DFT results

In experiments on unstrained BaZrS3 (distorted perovskite, Pnma), the band gap is 1.7 eV (powder, photoluminescence and diffuse reflectance). DFT (PBEsol) predicts that perovskite BaZrS3 (Pnma) (+3% biaxial strain in the (100) plane) has a computed smallest direct gap of 0.727 eV. In the lab, BaSe (Fm-3m) shows a band gap of 3.6 eV. DFT (r2SCAN) gives rock-salt barium monoselenide a computed band gap of 2.4 eV. DFT (PBEsol) gives GaAlB2N4 (Amm2) (+1% uniaxial strain along [100]) (remark: doubtful) a mean electron mass of 0.49 m_e. DFT (PBEsol) predicts that CdTe5Zn4 (I-4m2, No. 119) (at 2 GPa) has a volume of 28 Å³/atom. DFT (PBE) predicts that B4CoFe3 (Pm, No. 6) (-2.4% biaxial strain in the (010) plane) has a density of states within about 0.2 eV of the Fermi level of 0.732 states/eV per atom, a spin polarisation near the Fermi level of -75.27 %, a largest spin moment on one atom of 1.174 μB, an energy relative to the unstrained cell of 11.68 meV/atom and a mean in-plane stress, positive in tension of -9.419 GPa. DFT-LDA predicts that CoPt2Ni (Pmmm) (+3% biaxial strain in the (100) plane) has a density of states within about 0.2 eV of the Fermi level of 1.268 states/eV per atom, a mean Fermi velocity of 2.981 10⁵ m/s, a spin polarisation near the Fermi level of -45.72 % and a largest spin moment on one atom of 1.876 μB. MACE-MPA-0 (machine-learned potential) predicts that C2SiV (P3m1, No. 156) has a bulk modulus of 160 GPa. DFT (PBEsol) gives nickel monoaluminide (P2_13, No. 198) (on the lattice of PtAl) a density of states within about 0.2 eV of the Fermi level of 0.374 states/eV per atom. MACE-MPA-0 (machine-learned potential) predicts that Mg7Mn (Fm-3m, No. 225) (on the lattice of Mg7Ti) has a shear modulus (Hill average) of 18.36 GPa, a Young's modulus (Hill average) of 47.64 GPa, an elastic constant C11 of 50.66 GPa, an elastic constant C12 of 33.50 GPa, an elastic constant C44 of 30.37 GPa and a Poisson's ratio (Hill average) of 0.298. DFT (PBE) predicts that HfO9Sr3Ti2 (P4/mmm, No. 123) (at 16 GPa) has a computed smallest direct gap of 2.054 eV. PBE+D3 predicts that CaCdMg2Se4 (Cm, No. 8) (+3% biaxial strain in the (001) plane, other dimensions held) has a hole mass (harmonic mean over directions) of 0.735 m_e. DFT (PBEsol) predicts that WCo3 (Pm-3m) has a density of states within about 0.2 eV of the Fermi level of 0.766 states/eV per atom, a mean Fermi velocity of 2.328 10⁵ m/s, a spin polarisation near the Fermi level of -5.86 %, a shear modulus (Hill average) of 170.1 GPa, a Young's modulus (Hill average) of 430.2 GPa and an elastic constant C11 of 470.7 GPa. DFT (PBEsol) predicts that Li2PNO2 (Cmc21) (+3% biaxial strain in the (010) plane) has a static permittivity of 7. DFT (r2SCAN) gives Cr2N3Ta4 (C2/m, No. 12) a density of states within about 0.2 eV of the Fermi level of 0.493 states/eV per atom, a spin polarisation near the Fermi level of 47.39 % and a largest spin moment on one atom of 2.126 μB. DFT-LDA gives Sr2MgWO6 (I4/m) a lowest optical phonon at the zone centre (negative if imaginary) of 52.10 cm⁻¹. DFT (r2SCAN) predicts that BaCaO6Ti2 (P4/mmm, No. 123) (+0.5% uniaxial strain along [110]) has a volume of 12 Å³/atom.